Calculated properties

| Compound | Space group | System | Method | Remark | Result | observed |
|---|---|---|---|---|---|---|
| Mg3N2 | P63/mmc | phosphorus at the nitrogen position (PN) (6-fold site), substituted fraction x = 1/28 | DFT-r2SCAN | - | lattice constant a 3.485 Å; lattice constant c 12.13 Å; mean distance from the doped site to its 6 nearest neighbours 2.471 Å; change in volume per atom 1.983 % | - |
| CdIn3Ir2Sr4 | Cm | - | MACE-MPA-0 (machine-learned potential) | - | shear modulus (Hill average) 15.04 GPa; Young's modulus (Hill average) 39.63 GPa; highest zone-centre vibration of the computed cell 142.4 cm⁻¹; energy of mixing from Sr2IrCd2 and Sr2IrIn2 in the C2/m structure 9.914 meV/atom; Poisson's ratio (Hill average) 0.318; longitudinal speed of sound in a polycrystal 2.891 km/s | - |
| chalcopyrite AgGaSe2 | - | tantalum at the silver position (TaAg), substituted fraction x = 1/10 | DFT-r2SCAN | - | calculated widest gap near the Fermi level 0.772 eV; calculated gap between filled and empty levels 0.000 eV | undoped AgGaSe2 (I-42d): band gap = 1.76 eV (single crystal, 295 K, optical absorption edge) |
| Co4CuSe8 | F-43m | (001) facet, 9.8 Å thick layer | r2SCAN+rVV10 | - | density of states within about 0.2 eV of the Fermi level 0.600 states/eV per atom | - |
| Cl2Fr4O | - | thin (100)-oriented layer, approximately 14 Å thick, indexed in the ordered unit cell, with Rb on the outermost Fr sites | DFT-HSE06 | - | calculated band gap 1.4 eV | - |
| Sr2LaSbO6 | P21/c | neutral Sb vacancy, 40-atom cell | DSH | - | calculated widest gap near the Fermi level 1.817 eV; calculated gap between filled and empty levels 0.000 eV; net spin moment of the cell 5 μB; largest spin moment on one atom 0.884 μB | - |
| Au2Sn3 | P63/mmc | (0001) surface, 19.7 Å film | DFT-PBEsol | - | surface energy 0.6 J/m2 | - |
| Nb6PtW | I4/mmm | neutral platinum antisite on the tungsten site (PtW), simulation box of 32 atoms | DFT-HSE06 | - | density of states within about 0.4 eV of the Fermi level 0.643 states/eV per atom | - |
| Ag4In | R-3m | (10-11) surface, 10.3 Å film | HSEsol | doubtful: it includes the strain energy of another functional's geometry | surface energy 0.7 J/m2 | - |
| MoSTe3Ti | P3m1 | tantalum at the titanium position (TaTi), substituted fraction x = 1/4 | vdW-DF-cx | - | net spin moment of the cell 0.912 μB; largest spin moment on one atom 0.171 μB | - |
| Ga2GeSe | I-42d | (110) facet, 4.0 Å thick layer | DFT-HSE06 | - | electron affinity 3.6 eV | - |
| BaSrZnAl | R3m | - | HSE12 | - | calculated band gap 0.0 eV | - |
| CsSSe2V | P-1 | (100) facet, 10.9 Å thick layer | r2SCAN+rVV10 | doubtful: it includes the strain energy of another functional's geometry | surface energy 0.3 J/m2 | - |
| MnPd4Cu4 | I4/mmm | (100) surface, 7.9 Å film | HISS | - | net moment 0.5 μB/atom | - |
| ordered Mg0.25Cd0.25Zn0.5Se | Cm | (010) facet, 6.2 Å thick layer | DFT (LDA) | - | ionization energy 5.8 eV | - |
| CuGa4La2Rh3 | P-4m2 | - | PET-MAD-S 1.6 (machine-learned potential) | - | elastic constant C44 20.65 GPa; Poisson's ratio (Hill average) 0.417 | - |